Computed values

Within rigid-ion Morse (force field), strontium titanium trioxide (SrTiO3) [R3m] ((11-20) biaxial strain, ε = +1.5%) (remark: doubtful) is found to have a volume of 12.3 Å³/atom. Measurements on unstrained SrTiO3 (Pm-3m) find a volume of 11.91 Å³/atom (diffraction).

FeCo [R-3m] was studied in PBEsol, where its volume equals 10.8 Å³/atom. Experiment gives FeCo (Pm-3m) a volume of 11.66 Å³/atom (diffraction).

Within PBEsol, ZnNaP [P4/nmm] is found to have a volume of 18.3 Å³/atom.

Ga9In2YN12 [P1] ((010) biaxial strain, ε = -1.5%) was studied in MACE-MPA-0 (machine-learned potential), where its volume equals 12.5 Å³/atom.